| crystal | space group | case | functional | average volume per atom [Å³/atom] | experimental value |
|---|---|---|---|---|---|
| wurtzite-derived magnesium germanium nitride | - | - | DFT-PBE | 12.1 | - |
| rhombohedral InGaAsSb | R3m, #160 | - | DFT (r2SCAN) | 28.7 | - |
| tetragonal yttrium niobate | P-4m2, #115 | - | DFT-PBE | 11.6 | YNbO4 (C2/c): volume = 12.22 Å³/atom (diffraction) |
| MoCrTe6 | Fm-3m | - | PET-OMat-S (machine-learned potential) | 38.3 | - |
| cubic perovskite cesium cadmium fluoride | Pm-3m, #221 | - | DFT-PBEsol | 17.7 | - |
| ZnIn2Se4 | I-4 | - | PET-MAD-S 1.6+D3(BJ) (machine-learned potential) | 26.7 | volume = 26.60 Å³/atom (diffraction) |
| trigonal Mo4S7Se | P3m1, #156 | -1.5% biaxial strain in the (0001) plane | MACE-MPA-0+D3(BJ) (machine-learned potential) | 17.6 | - |
| monoclinic ZrSn2S6 | C2/m, #12 | - | SevenNet-0+D3(BJ) (machine-learned potential) | 22.1 | - |
| monoclinic Zr3SnO8 | C2/m, #12 | - | DFT (r2SCAN) | 12.7 | - |
| SnSi3O8 | C2/m | - | revTPSS | 8.9 | - |
| cubic W3Nb | Pm-3m, #221 | - | PET-OMAD-S (machine-learned potential) | 16.5 | - |
| tetragonal LiSbS2 | I4_1/amd, #141 | - | DFT-PBEsol | 19.6 | - |